HSEsol gives MgYAgAu (I4/mmm) a theoretical VBM–CBM gap of 0.00 eV.

B3PW91 gives orthorhombic CuInSSe (I2₁2₁2₁, no. 24) (-2.25% [001] uniaxial strain) a theoretical VBM–CBM gap of 1.27 eV. Experimentally, unstrained CuInSSe (alloy, I-42d) has a band gap of 1.2 eV.

r2SCAN meta-GGA predicts that In4Ga2P3As3 (P3m1) has a theoretical VBM–CBM gap of 0.40 eV.

HSE06 hybrid DFT predicts that Al3GaC2O2 (Fmm2) (+1.6% uniaxial strain along [010], other dimensions held) has a theoretical VBM–CBM gap of 1.93 eV.

r2SCAN+SOC predicts that orthorhombic B₄Nb₃ (Immm, no. 71) (biaxially strained by -0.8% in the (100) plane) has a theoretical VBM–CBM gap of 0.00 eV. In the lab, unstrained B4Nb3 (Immm) shows a band gap of 0 eV (metallic, no gap).

GW (G₀W₀@r2SCAN) predicts that MgZnSn2Se3Te (Cm) has a theoretical VBM–CBM gap of 1.03 eV.

ωB97X gives cubic rubidium auride (Fm3̄m, no. 225) a theoretical VBM–CBM gap of 6.32 eV.

HSE06 hybrid DFT predicts that monoclinic In₅Zn (C2/m, no. 12) (remark: doubtful: it relaxed to a cell whose proportions differ from the given one's by over 8%) has a theoretical VBM–CBM gap of 0.00 eV.